Simulation summary

r2SCAN meta-GGA run on In8BiSb (P-3m1), 2 + 2 superlattice (remark: doubtful: differences from other cells or methods may come from unequal k-meshes, smearings or other settings) finished: ρ = 7.556 g/cm3, mean nearest-neighbor separation = 3.369 angstrom, unit cell dimension a = 3.373 angstrom, c-axis lattice parameter = 55.73 angstrom, mean interatomic distance between bismuth and its 12 nearest neighbouring atoms = 3.423 angstrom, mean interatomic distance between antimony and its 12 nearest neighbouring atoms = 3.373 angstrom
HSE06 hybrid DFT run on Pd3Hf (Pm-3m, no. 221) (remark: doubtful: it includes the strain energy of another functional's geometry) finished: formation energy = -1.0 eV per atom [experiment: Pd3Hf (P63/mmc): formation enthalpy = -354 kJ/mol]
HSE06 hybrid DFT run on Ta2YLaO8 (P2/c, no. 13), superlattice with 2/2 periodicity finished: volume = 13 Å³/atom
HSE06 hybrid DFT run on Co3PtZr2Si4 (P-4m2, no. 115) finished: volume = 14 Å³/atom